First-principles data

Calculations on Ti<sub>2</sub>SiGeO<sub>8</sub> in I-4m2, no. 119 with rVV10 yield a cell volume per atom of 10.5 Å³ per atom.
Calculations on SrCd<sub>2</sub>PbTeSe<sub>3</sub> in Pm, no. 6 with DFT-HSE06 (remark: without LO-TO splitting) yield a highest Γ-point phonon frequency of 196 1/cm.
Calculations on ScAuCo4 in F-43m with DFT-HSE06 (remark: doubtful: the run may have ended in a false, metastable or unconverged electronic or spin state) yield a wavenumber of the lowest-lying optical phonon at the Brillouin zone centre (negative if imaginary) of -275.0 1/cm.
With DFT-HSE06, we obtain for LaPt<sub>2</sub>As<sub>2</sub> in I4/mmm, no. 139 a density of electronic states g(E) within roughly 0.2 eV on either side of the Fermi level of 0.380 states/eV per atom.
With DFT-PBEsol, we obtain for ZrIr<sub>2</sub>Pd in P4/mmm, no. 123 an elastic modulus C<sub>13</sub> of 201.2 GPa, an elastic modulus C<sub>33</sub> of 381.8 GPa, an elastic modulus C<sub>44</sub> of 174.8 GPa, an orientationally averaged unscreened plasma frequency of 5.616 eV, an ω<sub>p</sub> (basal plane) of 5.892 eV and a c-axis Drude plasma frequency of 5.017 eV.
With DFT-PBEsol, we obtain for Sr<sub>2</sub>Pb in Fm-3m, no. 225 a conduction-band effective mass of 0.10 mₑ.
Calculations on Zr<sub>3</sub>P<sub>2</sub>O<sub>3</sub> in Cmcm, no. 63 with DFT-r2SCAN yield a density ρ of 4.486 g/cc, an average nearest-neighbour interatomic distance of 2.195 Å, a lattice parameter a of 5.109 Å, a cell length b of 10.49 Å, a unit-cell parameter c of 10.59 Å and a mean P-site bond distance (CN = 4) of 2.589 Å.
With DD-RSH-CAM+SOC, we obtain for θ-Al<sub>2</sub>O<sub>3</sub> a calculated lowest direct bandgap of 9.165 eV. Measurements on Al2O3 (R-3c) find a band gap of 9.0 eV.
With DFT-r2SCAN, we obtain for Zn<sub>2</sub>SSe in P6<sub>3</sub>mc, no. 186 a wavenumber of the lowest-lying optical phonon at the Brillouin zone centre (negative if imaginary) of 45.93 1/cm, a mean κ<sub>lat</sub> (T = 300 K) of 15.73 W m-1 K-1, a 300 K lattice thermal conductivity (LTC) transverse to the c axis of 16.20 W m-1 K-1, a κ<sub>ph</sub> ∥ c at 300 K of 14.79 W m-1 K-1 and a κ<sub>l</sub>,avg (300 K, no isotope scattering) of 16.51 W m-1 K-1.
With DFT-PBEsol, we obtain for wurtzite ZnSe in P6<sub>3</sub>mc, no. 186 (-4.5% biaxial strain parallel to (10-10)) a cell volume per atom of 21.3 Å³ per atom. Experiment gives unstrained ZnSe (P63mc) a volume of 22.39 Å³/atom (diffraction).
Calculations on CsCaAs in P4/nmm, no. 129 with DFT-PBEsol (remark: doubtful) yield a hole effective mass m<sub>h</sub>* harmonically averaged over directions of 1.021 mₑ.
Calculations on Ca<sub>2</sub>BiBr in R-3m, no. 166 with DFT-r2SCAN yield a calculated lowest direct bandgap of 1.038 eV.